{"formula": "FeNiZn2 (110) surface", "sg": "P4/mmm", "case": "film 5.5 angstroms in thickness", "xc": "DFT-HSE06", "computed E_gap [eV]": 0.0}
{"formula": "SrAg2Zn (11-20) surface", "sg": "R3m", "case": "film 9.1 angstroms in thickness", "xc": "DFT (LDA)", "computed E_gap [eV]": 0.0}
{"formula": "Mg2AgGaSe2S2", "sg": "Fmm2", "xc": "r2SCAN+rVV10", "computed E_gap [eV]": 2.2}
{"formula": "Ti2Nb2CN3 (110) surface", "sg": "P4/mmm", "case": "film 10.8 angstroms in thickness", "xc": "DFT-HSE06", "computed E_gap [eV]": 0.0}
{"formula": "1T-TiTe2", "xc": "r2SCAN-L", "computed E_gap [eV]": 0.0, "experiment": "band gap = 0 eV (metallic, no gap)"}
{"formula": "WPt5", "sg": "Cmmm", "xc": "HISS", "computed E_gap [eV]": 0.0}
{"formula": "NbAu2 (11-20) surface", "sg": "P6/mmm", "case": "film 6.9 angstroms in thickness", "xc": "HISS", "computed E_gap [eV]": 0.0}
{"formula": "D023 MgAg3 (100) surface", "sg": "I4/mmm", "case": "film 10.2 angstroms in thickness", "xc": "SCAN+rVV10", "computed E_gap [eV]": 0.0}
{"formula": "TiIrCoGe (100) surface", "sg": "I-4m2", "case": "film 9.6 angstroms in thickness", "xc": "mBEEF", "computed E_gap [eV]": 0.0}
{"formula": "La2GaTe", "sg": "Cmcm", "xc": "DFT-HSE06", "computed E_gap [eV]": 0.0}
{"formula": "Sr2HfBiO6 (010) surface", "sg": "P21/c", "case": "film 11.9 angstroms in thickness", "xc": "DFT-PBEsol", "computed E_gap [eV]": 1.3}
{"formula": "ScAsO3", "sg": "R3m", "xc": "DD-r2SCANH", "computed E_gap [eV]": 6.7}
{"formula": "AgBiF4 (101) surface", "sg": "P4/mmm", "case": "film 13.0 angstroms in thickness", "xc": "optB86b-vdW", "computed E_gap [eV]": 2.2}
{"formula": "CuSn2As3", "sg": "Cc", "case": "(010) surface, 12.4 Å film", "xc": "DFT-HSE06", "remark": "doubtful: so small a gap may close between the k-points", "computed E_gap [eV]": 0.1}
{"formula": "FrPbCO3F", "sg": "P-6m2", "case": "(11-20) surface, 8.1 Å film", "xc": "DFT-HSE06", "remark": "doubtful: the cells may differ in a second way, such as a distortion that only some of them made, so their differences needn't come from the stated change", "computed E_gap [eV]": 4.7}
{"formula": "CaMoO4 (110) surface", "sg": "I41/amd", "case": "film 10.4 angstroms in thickness", "xc": "DFT-HSE06", "computed E_gap [eV]": 5.3, "experiment": "bulk CaMoO4 (I41/a): band gap = 4.76 eV (single crystal, optical absorption edge)"}
{"formula": "ordered In0.4Al0.6P0.4As0.6", "sg": "C2", "xc": "DFT-HSE06", "computed E_gap [eV]": 2.1}
{"formula": "AuAg2", "sg": "Immm", "case": "(100) surface, 7.1 Å film", "xc": "r2SCAN+SOC", "computed E_gap [eV]": 0.0}
{"formula": "SrPdSb", "sg": "P63/mmc", "case": "(11-20) surface, 6.7 Å film", "xc": "HISS", "computed E_gap [eV]": 0.0}
{"formula": "Ca5Ag", "sg": "P4/mmm", "case": "(110) surface, 10.6 Å film", "xc": "DFT-HSE06", "computed E_gap [eV]": 0.0}
{"formula": "TaPd", "sg": "P4/nmm", "case": "(110) surface, 11.6 Å film", "xc": "DFT-HSE06", "computed E_gap [eV]": 0.0}
{"formula": "Zn3Se2Te", "sg": "F222", "xc": "OFR2", "computed E_gap [eV]": 1.3}
{"formula": "Fe3Co3Pt2Ni2", "sg": "P4mm", "case": "(110) surface, 5.9 Å film", "xc": "DFT-HSE06", "computed E_gap [eV]": 0.0}
{"formula": "Hf6AlAs2", "sg": "P-62m", "case": "(10-10) surface, 18.8 Å film", "xc": "DFT-HSE06", "computed E_gap [eV]": 0.0}